DFT results

formula; space group; system; expt.; functional; remark; result
CdSrBaTeO₆; Cm; -; -; SevenNet-0 (machine-learned potential); without LO-TO splitting; highest Γ-point phonon frequency 672 cm⁻¹
ordered Hg₀.₂₅Cd₀.₇₅Te; Amm2; -; Hg0.25Cd0.75Te (alloy, F-43m): optical gap 1.03 eV (film, electrodeposited, annealed at 300 C, optical absorption); HSE06 hybrid DFT; -; calculated smallest valence-to-conduction band gap at the same k-point 0.996 eV
ScHfZr3; Cm; +1.6% biaxial strain in the (001) plane; -; r2SCAN meta-GGA; without LO-TO splitting; highest Γ-point phonon frequency 193 cm⁻¹
Sr2NCl; P63/mmc; -; Sr2NCl (R-3m): volume 22.81 Å³/atom (diffraction); r2SCAN meta-GGA; -; volume per atom 23.1 Å3/atom